Simulation summary

- monoclinic Pb₃SO₆ in P2₁/m: PBE0@PBE calculated E_g (direct) 4.575 eV
- monoclinic Ge₂Bi₂SeSTe₃ in Cm: GLLB-SC calculated E_g (direct) 0.611 eV
- trigonal ordered ZnS₀.₇₅Se₀.₂₅ in P3m1: PBE+D3 calculated E_g (direct) 1.674 eV
- tetragonal Ba₂HfO₄ in I4/mmm, external pressure of 4 GPa: HSE06@PBE calculated E_g (direct) 5.166 eV
- BiSbTe₃, isolated sheet, ε_yy = +1.5%, other strain components zero, y in-plane and ⊥ shortest lattice vector: HSE06@PBE calculated E_g (direct) 1.318 eV
- rhombohedral NaLiTa₂O₆ in R3: HSE06@PBE calculated E_g (direct) 5.237 eV
- orthorhombic CuBF₄ in Cmcm: LAK calculated E_g (direct) 2.376 eV
- cubic Cs₂LiSbI₆ in Fm3̄m: r2SCAN calculated E_g (direct) 2.422 eV
- tetragonal ordered Hf₀.₇₅Zr₀.₂₅O₂ in P4̄m2, +2.4% (001) biaxial strain: PBE0@PBE calculated E_g (direct) 6.736 eV
- TeSe5 in C2, at 4.5 GPa: r2SCAN calculated E_g (direct) 0.375 eV
- beta-GaS in P63/mmc, +1.5% biaxial strain in the (0001) plane: GW (G₀W₀@PBE) calculated E_g (direct) 2.373 eV [experiment: unstrained GaS (P63/mmc): smallest direct gap = 3.05 eV]
- InAl2PAs2 in I-4m2, at 2 GPa: HSE06@PBE calculated E_g (direct) 2.090 eV